DFT results

Formula; Space group; Case; Method; Theoretical VBM–CBM gap [eV]; experiment
CHfSiO₆; P1, triclinic; -; r²SCAN; 5.28; -
HfFeSe; F4̄3m, cubic; uniaxial strain ε = +1.2% along [111]; GGA-PBEsol; 0.00; -
InS; -; sheet; HSE06@PBE; 2.75; -
ScGe₂SbS₅; -; freestanding sheet, +2% uniaxial strain along the shortest lattice vector, other dimensions fixed; HSE; 1.18; -
Cd₂SbVAs₄; Pmm2, orthorhombic; -; r2SCAN0; 0.00; -
YH₂F; P4/mmm, tetragonal; under 1.5 GPa; HSE06@PBE; 3.68; -
bixbyite gallium oxide; -; -; HSE06@PBE; 4.15; Ga2O3 (beta, monoclinic, C2/m): band gap = 4.85 eV
CsCu₃S₂; P3̄m1, trigonal; uniaxial strain ε = -1.5% along [11̄00]; r2SCAN+D3(BJ); 1.84; -
HfZrTi2O8; P-4m2; -2.4% biaxial strain in the (110) plane, other dimensions held; HSEsol; 3.70; -
MnVAsBi; P3m1, trigonal; -; WC; 0.00; -
Ba₂InSbSe₅; Cmc2₁, orthorhombic; (001)-plane biaxial strain: +3%; HSE06@PBE; 1.16; unstrained Ba2InSbSe5 (Cmc21): band gap = 1.92 eV (powder)
HfWO₂; P6̄, hexagonal; -; r2SCAN+rVV10; 0.00; -